C2Hf8N3 (#12)
functional: r²SCAN
magnetization M: 0.00 μ_B/atom

Ge2MoSc2 (#127), spin polarisation off
functional: r²SCAN
V/N: 17.9 Å^3/atom

Bi2PbTe4 (#166)
functional: r2SCAN+rVV10
lattice thermal conductivity along the most conductive direction at room temperature (BTE, r2SCAN): 1.54 W m⁻¹ K⁻¹

Gd2S3-type yttrium(III) oxide
functional: HSE06
κph(300 K) along a from HSE06 Boltzmann transport calculations: 2.84 W m⁻¹ K⁻¹
κL along b at room temperature (BTE, HSE06): 4.28 W m⁻¹ K⁻¹
phonon thermal conductivity along c at room temperature from Boltzmann transport calculations with the HSE06 hybrid functional: 1.62 W m⁻¹ K⁻¹
phonon MFP at 50% of cumulative κL at room temperature from the HSE06 Boltzmann transport equation: 4.0 nm
average lattice thermal conductivity without isotope scattering at room temperature from the Boltzmann transport equation using HSE06: 2.92 W m⁻¹ K⁻¹
relative weight of the four-phonon channel in the scattering of phonons that carry heat, from HSE06-based Boltzmann transport at room temperature: 23.6 %
experimental value: Y2O3 (Ia-3): thermal conductivity 12.8 W/(m K) (295 K); Y2O3 (cubic, Ia-3): thermal conductivity 14 W/(m K) (polycrystal, 300 K)

SrAl2S4 (R-3m), (0001) surface
functional: r2SCAN+rVV10
surface energy per unit area: 0.12 J m-2

CoK2O2 (#14)
functional: r2SCAN+U
ρ: 2.95 g/cm3
energy above the convex hull of competing phases: 7 meV per atom

FeO6SrTe (#5)
functional: r2SCAN+U
phonon mean free path at 50% cumulative lattice thermal conductivity at room temperature (BTE, r2SCAN+U): 25.1 nm
four-phonon contribution to the total scattering rate of heat-carrying phonons at room temperature (BTE, r2SCAN+U): 4.6 %

AsGePZn (#24)
functional: HSE06+D3
calculated bandgap energy: 1.69 eV

GaGeO3 (#162)
functional: r²SCAN
V/N: 12.5 Å^3/atom

CaN2Nb (#166)
functional: isotropic Eliashberg theory in PBEsol
isotropic Eliashberg Tc: 19.3 K

BiInSe3 (#11)
functional: strained cells' stresses (r2SCAN+rVV10)
longitudinal elastic modulus (AMSET input): 64 GPa

B6Rh8Sr3 (#69), (113) slab
functional: r²SCAN
surface energy per unit area: 1.57 J m-2

AlGeTe (#166)
functional: r2SCAN+D4
magnetization M: 0.00 μ_B/atom

Se3Sn (#11)
functional: r2SCAN+rVV10
V/N: 27.2 Å^3/atom

Ba3Br2O4Te (#38)
functional: r²SCAN
magnetization M: 0.00 μ_B/atom

Ba2MgSn6 (#164)
functional: r²SCAN
ρ: 6.13 g/cm3
energy above the convex hull of competing phases: 35 meV per atom
cohesion energy: 3.29 eV/atom
electronic density of states at the Fermi level N(EF): 0.40 per eV per atom

Ga2Y (#191)
functional: r²SCAN
heat of formation: -0.77 eV/atom
experimental value: formation enthalpy -204 kJ/mol (give or take 0.024, by direct synthesis calorimetry)

Ca2Mn3O8 (#12)
functional: r2SCAN+U
heat of formation: -2.43 eV/atom

MnPd2 (#62)
functional: r²SCAN
largest atom-resolved magnetic moment: 4.16 μB
spontaneous magnetization: 0.00 T
absolute value of the spin polarization at EF: 0.00 %
ferromagnetic stabilization energy relative to the lowest competing magnetic order: -88 meV per magnetic atom
experimental value: ordered moment 4 μB (orthorhombic, powder, for Mn, sample with 32 at% Mn, neutron diffraction)

CuNiO12V4 (#5)
functional: Boltzmann equation in r2SCAN+U
relative contribution of phonon coherences to the lattice thermal conductivity at room temperature (BTE, r2SCAN+U): 26.19 %
mean relative phonon linewidth at room temperature (r2SCAN+U): 4.3 %

LaMnO6Sb (#33)
functional: r²SCAN
B0: 176 GPa

DyGeIr (#62)
functional: anisotropic Eliashberg theory in PBEsol
superconducting critical temperature Tc (anisotropic Migdal–Eliashberg): 0.1 K

YAuPb (F-43m)
functional: r²SCAN
ρ: 10.43 g/cm3
energy above the convex hull of competing phases: -94 meV per atom
cohesion energy: 4.27 eV/atom
electronic density of states at the Fermi level N(EF): 0.04 per eV per atom

La2S5Th (#62), (001) slab
functional: r²SCAN
IP: 6.14 eV

MoN2Y (#62)
functional: r²SCAN
B0: 225 GPa

AgRb2S4Ta (#70)
functional: HSEsol
remark: without LO-TO splitting
highest optical phonon frequency at Γ: 441 cm-1

AuCrTe4 (#10)
functional: PBEsol
maximum current spin polarization in any direction (electron–phonon scattering only): 0.00 %
abs(mean current spin polarization), e–ph scattering only: 0.00 %
ρph(300 K) along the most conductive axis: 78.23 micro-ohm cm

In7Te10 (#155)
functional: r²SCAN
ρ: 5.34 g/cm3
energy above the convex hull of competing phases: -4 meV per atom
cohesion energy: 2.78 eV/atom

CF-type monocalcium aluminate
functional: r2SCAN0
remark: without LO-TO splitting
highest optical phonon frequency at Γ: 823 cm-1

AlNOZn (#31)
functional: r²SCAN
heat of formation: -1.70 eV/atom

BaGeO6Te (#149)
functional: r2SCAN, for one domain at 0 K
unsigned longitudinal piezoelectric modulus d in the c direction: 0.0 pC/N

HfNb2P (#63)
functional: the Boltzmann equation for a metal (on r2SCAN's electron-phonon coupling, with PBEsol's spin-orbit correction)
electronic mean free path ℓ at room temperature from r²SCAN, with any spin–orbit coupling correction included: 9.3 nm
phonon-limited electrical resistivity at room temperature: 21.61 micro-ohm cm
r2SCAN square-wire resistivity ρ (w = 8 nm, T = 300 K, any SOC correction included): 39.1 micro-ohm cm
electron Drude lifetime τD at room temperature from r2SCAN, with spin–orbit correction if any: 16.9 fs
resistivity anisotropy ρ_max/ρ_min (r2SCAN, with any spin-orbit correction): 1.41
minimum over directions of the phonon-limited resistivity ρ at room temperature (r2SCAN, with SOC correction if any): 17.79 micro-ohm cm